As1 O4 Sb1 (space group P2_1/m) by r²SCAN, averaged at 300 K -> average effective mass of holes 0.99 m_e
Pb1 S2 Sn1 (space group R3m) by r²SCAN+rVV10, averaged at 300 K -> average effective mass of holes 0.13 m_e
Ra2ZnF6 (space group Fm-3m) by r2SCAN -> static dielectric constant 13.7
chalcopyrite CuBSe2 (space group I-42d) by HSE06 -> formation energy per atom -0.24 eV per atom
F15 Li12 Sc1 (space group C2/m) by r2SCAN -> K_0 70 GPa
Mn1 Os2 V1 (space group Fm-3m) by r2SCAN -> formation energy per atom -0.24 eV per atom
Ag2 Nb4 O11 (space group Cc) by r2SCAN -> net spin moment 0.00 Bohr magnetons per atom
F3 Hg1 Na1 (space group R3c) by r2SCAN -> density 6.34 g/cm^3, energy relative to competing phases 14 meV per atom, cohesive energy 2.97 eV per atom
I12 P4 Pb1 Zn11 (space group Pm) by HSE06 -> calculated band gap E_g 2.56 eV
Cu1 H1 Li1 Pd2 (space group P4/mmm) by r2SCAN -> energy relative to competing phases 25 meV per atom, total density of states (TDOS) at E_F 0.24 per eV per atom
LiBa2Cd (space group Fm-3m) by LDA -> density 4.68 g/cm^3, total density of states (TDOS) at E_F 1.03 per eV per atom
C2 In1 Li1 O6 (space group R-3) by HSE06 -> calculated minimum direct band gap 6.31 eV, density 3.99 g/cm^3, energy relative to competing phases -62 meV per atom
C2 Sc1 V1 (space group P6_3/mmc) by r2SCAN -> formation energy per atom -0.65 eV per atom
Br2 In1 Na1 (space group P4/mmm) by r²SCAN+rVV10 -> calculated band gap E_g 1.02 eV
thallium indium diselenide (TlInSe2) (space group P6_3/mmc) by r2SCAN -> calculated band gap E_g 0.71 eV; vs measured: TlInSe2 (I4/mcm): band gap 1.18 eV (300 K, optical absorption edge)
B6 Ca1 Hg2 O12 (space group P-1) by HSE06 -> formation energy per atom -2.19 eV per atom
Mo2 Na1 O8 Sc1 (space group P-3m1) by r²SCAN, of the electrons alone, at long wavelengths -> index of refraction 1.826, refractive index anisotropy (Δn) 0.093
Ca1 Cu2 S2 (space group P-3m1) by r2SCAN -> formation energy per atom -1.10 eV per atom
T2 phase W5SiB2 by r2SCAN -> average volume per atom 12.6 Å^3/atom
I6 Ra2 Sr1 (space group I4/mmm) by r²SCAN+rVV10 -> static dielectric constant 8.0
In1 Se2 Te2 Tl2 (space group P-4m2) by r²SCAN+rVV10 -> density 7.13 g/cm^3, energy relative to competing phases 55 meV per atom, cohesive energy 2.94 eV per atom, total density of states (TDOS) at E_F 0.13 per eV per atom
Be1 C1 Ca1 (space group P2_1/c) by r²SCAN+rVV10 -> calculated band gap E_g 0.26 eV
Li2 Pd1 Pt1 (space group P6_3/mmc) by PBEsol -> room-temperature resistivity 4.2 micro-ohm cm
Be2 Cl6 Ra1 (space group P1) by r²SCAN+rVV10 -> calculated band gap E_g 5.75 eV
O6 Sb2 U1 (space group C2/m) by r²SCAN+rVV10 -> energy separation between the highest and second-highest valence bands at the VBM k-point 1.49 eV, closest approach in energy of the next band to the lowest conduction band in the vicinity of the CBM 0.00 eV, minimum splitting between the top two valence bands near the VBM 1.18 eV
Rh1 S1 Sb1 (space group P2_13) by r²SCAN+rVV10 -> net spin moment 0.00 Bohr magnetons per atom
Ag6CdSb (space group Pmm2) by PBEsol -> room-temperature resistivity 9.9 micro-ohm cm
P1 Rh1 S1 (space group Pca2_1) by r2SCAN -> net spin moment 0.00 Bohr magnetons per atom
H2 I1 Li1 Sr1 (space group Cmcm) by r2SCAN -> average volume per atom 20.1 Å^3/atom
AlB2-type WB2 (space group P6/mmm) by r2SCAN -> formation energy per atom -0.05 eV per atom
Ca1 Mg1 Sn2 Sr2 (space group P4_2/nmc) by r²SCAN+rVV10 -> DOS effective mass of electrons m_de 1.06 m_e, minimum directional electron effective mass 0.38 m_e, m*_e along the heaviest axis 0.40 m_e, CB to CB+1 separation ΔE at the CBM k-point 0.25 eV, DOS effective mass m_d* for holes 1.61 m_e, minimum eigenvalue of the hole effective-mass tensor 0.28 m_e
Cs2 Pb6 Pd1 (space group P-62m) by r²SCAN+rVV10 -> net spin moment 0.00 Bohr magnetons per atom